PBEsol run on NiSc2SnO6 in P-6m2 finished: calculated E_gap = 0.00 eV
PBE run on GaSb in P63mc, at the lattice parameters of InSb (remark: without LO-TO splitting) finished: highest optical phonon frequency at Γ = 166 1/cm [expt.: GaSb (F-43m): highest zone-centre phonon 226 cm⁻¹ (by Raman scattering, on a bulk sample)]
r2SCAN run on Ge2SiZr in P-4m2 finished: mass density = 4.389 g/cm^3, nearest-neighbor distance averaged over all atoms = 2.490 Å, a-axis lattice constant = 4.028 Å, lattice parameter c = 24.68 Å, average nearest-neighbor distance at the 4-coordinate Zr site = 2.653 Å
LDA run on Sr2TiRuO6 in P4/mmm (remark: doubtful) finished: magnetic moment = 0.00 μB/atom
SevenNet-0 (machine-learned potential) run on GeN4SiZn2 in Pc, +1.5% (001) biaxial strain finished: mean atomic volume = 11.3 Å^3/atom
PBE run on Co3PdSiGe in Pm finished: mass density = 8.739 g/cm^3, nearest-neighbor distance averaged over all atoms = 2.363 Å, a-axis lattice constant = 5.206 Å, cell parameter along the b axis = 3.807 Å, lattice parameter c = 7.361 Å, angle between the a and c axes of the conventional cell = 90.11 deg
PBEsol run on B4Co6Li in P-6m2 finished: density of states N(E) averaged over approximately EF ± 0.4 eV = 0.809 states/eV per atom, maximum atom-resolved spin moment = 0.003 μ_B
HSE06@PBE run on K2S7Sb4 in C2/c finished: calculated E_gap = 2.20 eV
PBEsol run on AgI6LuNa2 in Fm-3m (remark: without LO-TO splitting) finished: highest optical phonon frequency at Γ = 147 1/cm
MACE-MPA-0 (machine-learned potential) run on HgO3Zn2 in C2 finished: min. optical phonon freq. at Γ (imag. as negative) = 46.88 1/cm
PBE+D3 run on Bi4BrO4P in C2/m (remark: without LO-TO splitting) finished: highest optical phonon frequency at Γ = 467 1/cm
WC run on Ga3InO6 in R3, +1.5% (0001) biaxial strain finished: calculated E_gap = 2.08 eV [expt.: (In0.25Ga0.75)2O3 (alloy): band gap 4.55 eV (PLD film)]
PBEsol run on HfN7Ti4V2 in R3m, -2.25% (0001) biaxial strain, out-of-plane dimension fixed finished: nearest-neighbor distance averaged over all atoms = 2.063 Å, d_min(Hf–first shell) = 2.168 Å, distance from hafnium to the furthest atom in its first coordination sphere = 2.168 Å
PBE+U run on Hg4S2SeTe in R3m finished: calculated E_gap = 0.00 eV
PBEsol run on B2HfTi in Pmc21 finished: density of states N(E) averaged over approximately EF ± 0.2 eV = 0.502 states/eV per atom
PBEsol run on NiSe2 in Pa-3, -1.5% (111) biaxial strain finished: density of states N(E) averaged over approximately EF ± 0.4 eV = 0.584 states/eV per atom, strain energy = 4.419 meV atom⁻¹, mean in-plane stress σ∥ (positive = tensile) = -2.878 GPa